Calculated properties

## Hf5ZrIn6 (Cmmm)
r2SCAN meta-GGA results
volume: 21.4 Å³ per atom

## Al₃Pt₁₂Sb (P4/mmm)
r2SCAN meta-GGA results
volume: 15.2 Å³ per atom

## Ni2CuAl4 (R-3m)
r2SCAN meta-GGA results
volume: 13.3 Å³ per atom

## Cs2Rh3O6 (C2/m)
r2SCAN meta-GGA results
volume: 15.6 Å³ per atom

## Ba₂CdCl₆ (P2₁/c)
r2SCAN+rVV10 results
volume: 28.2 Å³ per atom

## MgWO₄ (magnesium tungsten oxide) (C2/c)
r2SCAN+rVV10 results
volume: 11.7 Å³ per atom
expt.: MgWO4 (P2/c): volume 11.00 Å³/atom (diffraction)

## AgCuH₄Rb₂ (Fddd)
r2SCAN meta-GGA results
volume: 19.0 Å³ per atom

## FeOsTe₄ (P2/m)
r2SCAN meta-GGA results
volume: 22.3 Å³ per atom

## F₆HfInNa (P3̄1c)
r2SCAN meta-GGA results
volume: 18.4 Å³ per atom

## CaK₂Se₄Zr (P2/m)
r2SCAN+rVV10 results
volume: 27.5 Å³ per atom

## AgMg₃Zn (Cmcm)
r2SCAN meta-GGA results
volume: 18.7 Å³ per atom

## GeI₆Na₂Sr (R3)
r2SCAN+rVV10 results
volume: 38.4 Å³ per atom